First-principles data

[DFT-LDA] tetragonal GaCu2Ti (P4/mmm): atomic volume = 13 Å3/atom
[DFT-LDA] orthorhombic SnCa2Te3 (Immm), uniaxially strained by +1% along [010]: atomic volume = 31 Å3/atom
[HSEsol] cubic BiNiIn (F-43m): atomic volume = 21 Å3/atom
[LAK] YTeF (P-6m2): atomic volume = 22 Å3/atom
[MACE-MPA-0 (machine-learned potential)] A15 trivanadium silicide, uniaxially strained by -0.8% along [111]: atomic volume = 13 Å3/atom; vs measured: unstrained V3Si (Pm-3n): volume = 13.24 Å³/atom (diffraction)
[rVV10] rhombohedral ZnCuCa2 (R3m): atomic volume = 28 Å3/atom
[PET-MAD-S 1.6 (machine-learned potential)] orthorhombic Ag3Zr6TiHf2 (Cmmm): atomic volume = 21 Å3/atom
[AM05] hexagonal Ag2Tl2SeTe (P-6m2): atomic volume = 27 Å3/atom
[SevenNet-0 (machine-learned potential)] tetragonal Al4Ru2Ti3Sc3 (I4/mmm): atomic volume = 17 Å3/atom
[hybrid DFT (HSE06)] WZ aluminium arsenide, at 3 gigapascals: atomic volume = 22 Å3/atom; vs measured: AlAs (F-43m) at ambient pressure: volume = 22.67 Å³/atom (diffraction)
[DFT (PBEsol)] orthorhombic Li2H4O2BrI (Pmm2): atomic volume = 14 Å3/atom
[SG4] tetragonal Rb2SeBr4 (I4/mmm), +1% equibiaxial strain in (110): atomic volume = 39 Å3/atom
[DFT-LDA] tetragonal Al2GaCo3 (P4/mmm): atomic volume = 11 Å3/atom
[MACE-MPA-0 (machine-learned potential)] rhombohedral Tl2MgCaBr6 (R-3): atomic volume = 33 Å3/atom
[DFT (PBEsol)] YZr2Al (P4/mmm): atomic volume = 22 Å3/atom
[DFT (r2SCAN)] tetragonal InNiY2 (P4/mmm): atomic volume = 23 Å3/atom
[DFT (r2SCAN)] Mg6Te5S (Pm): atomic volume = 32 Å3/atom
[r²SCAN+D3(BJ)-ATM] triclinic WScMg2S3O3 (P1): atomic volume = 16 Å3/atom
[PET-OMAD-S (machine-learned potential)] cubic VTl3Se4 (I-43m), +3% equibiaxial strain in (111): atomic volume = 28 Å3/atom
[DFT (r2SCAN)] Cu2TlGaS4 (I-4): atomic volume = 20 Å3/atom
[optPBE-vdW] rhombohedral GaBP2 (R3m): atomic volume = 16 Å3/atom
[DFT (r2SCAN)] orthorhombic Ba3Br5Cl (Amm2): atomic volume = 34 Å3/atom
[DFT (r2SCAN)] Zn5S3SeTe (R3m), +1.5% biaxial strain in the (10-10) plane: atomic volume = 22 Å3/atom
[SevenNet-l3i5 (machine-learned potential)] MgHfCuZn (F-43m): atomic volume = 17 Å3/atom